Compound; Space group; Case; Functional; Remark; Result; lab value
In4NPAs2; R3m, No. 160; +1% strain applied along the [1-100] axis; HSE; -; theoretical bandgap 0.00 eV; -
W2MnRu; Fm-3m, No. 225; -; rMS-RPBEl; -; net magnetization 0.49 Bohr magnetons per atom; -
Ba2MgSeO6; Fm-3m; -; GGA-PBEsol; doubtful; "mean high-frequency relative permittivity 4.564; mean long-wavelength refractive index 2.136"; -
MgP2; Pna21, No. 33; -; r²SCAN; without LO-TO splitting; highest optical phonon frequency at Γ 466 cm⁻¹; -
Ba4SnSiTe8; Pm, No. 6; -; r²SCAN; -; "density ρ 5.143 g/cc; ⟨dNN⟩ 2.883 Å; lattice constant a 7.814 Å; b 7.782 Å; lattice parameter c 9.588 Å; conventional-cell β 108.1 °"; -
K3RbSnGeAs4; P1; -; GGA-PBEsol; -; bulk modulus B0 21 GPa; -
LaAgSi; I41md, No. 109; +2.4% (001) biaxial strain; PET-MAD-S 1.6 (machine-learned potential); without LO-TO splitting; highest optical phonon frequency at Γ 288 cm⁻¹; -
Ti2Au; I4/mmm, No. 139; -; GGA-PBEsol; -; lowest q = 0 optical phonon frequency ν_opt (minus sign if imaginary) 125.1 cm⁻¹; -
BaSrCa2P2O; I4mm; -0.5% uniaxial strain along [001]; GGA-PBEsol; -; cell volume per atom 23.8 A^3/atom; -
chalcopyrite magnesium silicon phosphide; I-42d, No. 122; +1% strain applied along the [110] axis; r²SCAN; -; cell volume per atom 20.9 A^3/atom; unstrained MgSiP2 (I-42d): volume = 20.65 Å³/atom (diffraction)
MgAs2O6; P-31m, No. 162; -; HSE; -; theoretical direct gap Eg,dir 5.330 eV; -
Ti4PAsBiSb; P2/m, No. 10; +1.5% (001) biaxial strain; MACE-MPA-0 (machine-learned potential); -; "E_strain 3.247 meV per atom; avg. in-plane stress (+ = tension) 1.788 GPa"; -